DFT results

orthorhombic Zr$_3$Ga$_3$Al$_2$ intermetallic [#47], +1.5% biaxial strain in the (100) plane by r2SCAN meta-GGA => lattice constant a 3.971 Å, lattice constant b 4.267 Å, lattice constant c 8.715 Å, density 6.035 g/cm³, mean distance to the nearest neighbour 2.842 Å, shortest distance from Ga to its first shell of neighbours 2.779 Å
C4H14Cl2CoN2O6 [P21/c] by HISS => computed band gap 6.33 eV
Hf4ZrRh [P4/mmm], +1% uniaxial strain along [001], other dimensions held by DFT-LDA => reflectance at 589 nm 55.73 %, refractive index at 589 nm 3.291, extinction coefficient at 589 nm 3.365, refractive index at 193 nm 1.174, extinction coefficient at 193 nm 2.260
Y2CoNi3Si4 [P-4m2], +0.5% biaxial strain in the (100) plane by r2SCAN meta-GGA => magnetic moment 0.08 μB/atom
monoclinic Ag$_2$CdSiS$_2$Se$_2$ [#5], +1.6% biaxial strain in the (001) plane by mBJ => electron effective mass 0.24 m_e
orthorhombic AuGa$_2$ intermetallic [#64] by DFT (PBEsol) => volume 18.6 Å³/atom [observed: AuGa2 (Fm-3m): volume = 18.57 Å³/atom (diffraction)]
rhombohedral Ti$_3$WCu$_3$ intermetallic [#160] by EAM (force field) => elastic constant C44 36.56 GPa, Poisson's ratio (Hill average) 0.361, longitudinal speed of sound in a polycrystal 4.497 km/s, transverse speed of sound in a polycrystal 2.097 km/s, elastic Debye temperature 281.1 K
monoclinic TiSeS$_4$ [#10] by PBEsol+DMFT => largest lasting moment of a d shell in the paramagnet 0.035 μB, largest instantaneous moment of a d shell 1.450 μB
rhombohedral Pt$_3$Cu$_2$ intermetallic [#166], at 10 GPa by r2SCAN meta-GGA => lattice constant a 2.689 Å, lattice constant c 32.15 Å, density 17.63 g/cm³, mean distance to the nearest neighbour 2.593 Å, shortest distance from Cu to its first shell of neighbours 2.590 Å, longest distance from Cu to its first shell of neighbours 2.689 Å
Ru2BiO6 [P-31m] by OFR2 => reflectance at 589 nm 19.86 %, refractive index at 589 nm 2.420, extinction coefficient at 589 nm 0.618, refractive index at 193 nm 1.859, extinction coefficient at 193 nm 1.664
MoReS4 [P-3m1], at 1 GPa by r²SCAN+D3(BJ) => lattice constant a 3.176 Å, lattice constant c 23.93 Å, density 6.521 g/cm³, mean distance to the nearest neighbour 2.391 Å, shortest distance from Re to its first shell of neighbours 2.375 Å, longest distance from Re to its first shell of neighbours 2.394 Å
monoclinic Ru$_2$As$_3$Bi [#6] by DFT (PBEsol) => computed band gap 0.00 eV
Mg2GeS4 [P-3m1] by r2SCAN meta-GGA => elastic constant C13 30.71 GPa, elastic constant C33 149.9 GPa, elastic constant C44 29.01 GPa, Poisson's ratio (Hill average) 0.282, longitudinal speed of sound in a polycrystal 5.760 km/s, transverse speed of sound in a polycrystal 3.175 km/s
tetragonal Y$_3$CoAg$_2$ intermetallic [#123] by r²SCAN+SOC => density of states within about 0.2 eV of the Fermi level 0.628 states/eV per atom, largest spin moment on one atom 1.526 μB, largest orbital moment on one atom, in size 0.056 μB
rhombohedral ZnGeN$_2$ [#160] by r2SCAN meta-GGA => lattice constant a 3.184 Å, lattice constant c 15.82 Å, density 5.953 g/cm³, mean distance to the nearest neighbour 1.872 Å
VMnCoPd [Pmmm], on the lattice of VMnCoNi by DFT (PBEsol) (remark: doubtful) => computed band gap 0.00 eV